GGA-PBEsol predicts that gallium sesquioxide (Ga2O3) in R3m has a softest optical mode frequency at q = 0 (negative if unstable) of 125.7 1/cm.
GGA-PBE gives the barium strontium zirconium oxide BaSrZr2O6 in Cmcm (+1.6% (001) biaxial strain) (remark: doubtful) a directionally averaged hole effective mass (harmonic mean) of 2.150 m_0.
GFN1-xTB (tight binding) gives Ge3Si5 in Pmm2 ((001)-plane biaxial strain: +3%, cell clamped out of plane) a calculated lowest direct band-gap energy E_dir of 0.379 eV.
HSE06 hybrid DFT gives germanium(II) selenide (GeSe) in P63mc a calculated lowest direct band-gap energy E_dir of 1.874 eV. Experimentally, GeSe (Pnma) has a smallest direct gap of 1.15 eV (single crystal, room-temperature absorption).
MACE-MPA-0 (machine-learned potential) predicts that MgCuO2 in R-3m has a softest optical mode frequency at q = 0 (negative if unstable) of 151.5 1/cm.
PET-OMat-S (machine-learned potential) predicts that Li2RhGa intermetallic in F-43m ((001)-plane biaxial strain: +3%, cell clamped out of plane) has an elastic strain energy of 12.44 meV atom⁻¹ and an average in-plane normal stress (+ tensile, − compressive) of 4.613 GPa.
MACE-MPA-0+D3(BJ) (machine-learned potential) gives yttrium orthotantalate (YTaO4) in P-4m2 (remark: without LO-TO splitting) a highest optical phonon frequency at Γ of 672 1/cm. In the lab, YTaO4 (M fergusonite (monoclinic)) shows a highest zone-centre phonon of 825 cm⁻¹ (Raman-active modes only, Raman spectroscopy).
GGA-PBEsol predicts that C15 Au2Na (5 GPa) (remark: doubtful) has a near-Fermi-level density of states (DOS, window half-width ≈ 0.2 eV) of 0.218 states/eV per atom.
optB88-vdW predicts that Zn2Mg2S3Se in Amm2 (+1% (100) biaxial strain) has a directionally averaged hole effective mass (harmonic mean) of 0.506 m_0, an elastic strain energy of 1.487 meV atom⁻¹ and an average in-plane normal stress (+ tensile, − compressive) of 1.054 GPa.
DFT-LDA predicts that the lead titanium tin oxide Pb2TiSnO6 in P4/mmm (remark: doubtful) has a m_e* of 0.68 m_0.
GGA-PBE predicts that the lutetium indium gallium oxide LuIn2GaO6 in P-6m2 (cell parameters taken from ScIn2GaO6) has a ⟨d_NN⟩ of 2.061 Å and a mean distance d_avg of the 5 nearest atoms from the Lu site of 2.076 Å.
PET-OMat-S (machine-learned potential) gives thulium (Tm) in P63/mmc a volume of 30.4 Å³/atom. In experiments on Tm (P63/mmc), the volume is 30.10 Å³/atom (diffraction).